Calculated properties

1. GeSiO3 (space group Amm2): GGA-PBEsol calculated band-gap energy 2.74 eV
2. rhombohedral HfTi₂Nb₂N₅ (space group R3m, no. 160): GGA-PBE lattice parameter along the a axis 3.090 angstrom, lattice parameter c 38.12 angstrom, ρ 8.377 g cm⁻³, average nearest-neighbor distance ⟨dNN⟩ 2.182 angstrom
3. cubic MgZnSc₄O₈ (space group F-43m, no. 216): SevenNet-0+D3(BJ) (machine-learned potential) bulk elastic modulus 146 GPa
4. orthorhombic GeSiO₄ (space group Pmn2₁, no. 31): LDA calculated band-gap energy 3.28 eV
5. orthorhombic Ge₃Si₇ (space group Imm2, no. 44), ε_biax = +0.8% in the (001) plane: GFN1-xTB (tight binding) (remark: doubtful: the gap is so narrow that the bands may be inverted) hole conductivity effective mass (directional harmonic mean) 0.222 m_0
6. orthorhombic lithium orthovanadate (Li₃VO₄) (space group Pmn2₁, no. 31), ε_biax = +0.75% in the (001) plane: PET-OMat-S+D3(BJ) (machine-learned potential) volume per atom 10.6 Å^3/atom [expt.: unstrained Li3VO4 (Pmn21): volume 10.65 Å³/atom (diffraction)]
7. Pt (space group Im-3m): GGA-PBE electronic DOS in a window of about ±0.2 eV centered on the Fermi energy 1.005 states/eV per atom, ⟨vF⟩ 6.590 10⁵ m/s, energy with respect to the hexagonal close-packed structure 36.69 meV/atom
8. orthorhombic hafnium monosilicide (HfSi) (space group Cmmm, no. 65), same cell size and shape as TiSi: GGA-PBEsol frequency of the lowest Γ-point optical mode (negative values denote imaginary frequencies) 176.8 1/cm
9. HgGaAlTe4 (space group I-4): PET-OMAD-S (machine-learned potential) isotropic shear modulus μ (Hill approximation) 16.53 GPa, E_Hill 41.55 GPa, elastic constant C11 40.04 GPa, elastic constant C12 17.61 GPa, elastic constant C13 24.26 GPa, elastic constant C33 47.77 GPa
10. cubic Ag₂NiSn (space group F-43m, no. 216): MACE-MPA-0 (machine-learned potential) volume per atom 17.1 Å^3/atom
11. trigonal Mo₂Se₃Te (space group P3m1, no. 156): PBE+D3(BJ) (remark: doubtful) ε∞ (isotropic average) 15.64, direction-averaged n(0) 3.955
12. trigonal CsRbZrF₆ (space group P-3m1, no. 164), uniaxial strain ε = -1.5% along [1-100]: r²SCAN mean ε_trans 0.529 %